With HSE06@PBE, we obtain for the (010) surface of Be3Zn3S4Se2 (Cm) (16.8 Å film) an ionization potential of 6.78 eV. Calculations on antiperovskite Sc3InC (Pm-3m) with r2SCAN meta-GGA yield a density of states within about 0.4 eV of the Fermi level of 0.213 states/eV per atom and a highest zone-centre vibration of the computed cell of 541.3 cm⁻¹. Calculations on a neutral vacancy on the thorium sublattice in ThRu3B2 (P6/mmm) (36-atom cell, from the pure elements) with r2SCAN meta-GGA yield a formation energy of 3.11 eV. With DFT-LDA, we obtain for the (111) surface of elemental manganese (Mn) (Fm-3m) (14.0 Å film) (remark: doubtful: it includes the strain energy of another functional's geometry) a surface energy of 3.02 J/m2. Calculations on the (10-10) hexagonal InGaO3 surface (P63/mmc) (11.5 Å film) with DFT (PBEsol) yield an ionization potential of 6.04 eV. Calculations on a nitrogen dopant on an oxygen site (site 2 of 6) in SnSiO4 (P2) (4.17% N) with revPBE yield a net spin moment of the cell of 1 μB and a largest spin moment on one atom of 0.285 μB. Calculations on neutral interstitial cadmium in wurtzite cadmium(II) telluride (P63mc) (36-atom cell, Cd-rich) with AM05 (remark: doubtful: it includes the strain energy of another functional's geometry) yield a formation energy of 1.32 eV. Calculations on a freestanding sheet of In3AlGa2S3Se3 (Cm) (3 layers) with PBEsol+D3 (remark: doubtful) yield an ionization potential of 4.86 eV. With PET-OMat-S (machine-learned potential), we obtain for a neutral vacancy on the carbon sublattice (next to 5 Hf and 1 Zr) in HfZrC2 (P4/nmm) (32-atom cell, from the pure elements) a formation energy of 1.36 eV. Calculations on InAl4P3As2 (R3m) with PBE+D3(BJ) yield a calculated band gap of 1.35 eV. Calculations on the (11-20) CuZnSTe surface (R3m) (5.7 Å film) with r2SCAN meta-GGA yield a density of states within about 0.2 eV of the Fermi level of 0.569 states/eV per atom. With r2SCAN+rVV10, we obtain for neutral interstitial sulfur in Sn4S5Se3 (P1) (24-atom cell) a calculated widest gap near the Fermi level of 0.450 eV and a calculated gap between filled and empty levels of 0.000 eV. In experiments on undoped SnS1.25Se0.75 (alloy, P-3m1), the optical gap is 1.71 eV (300 K, piezoreflectance).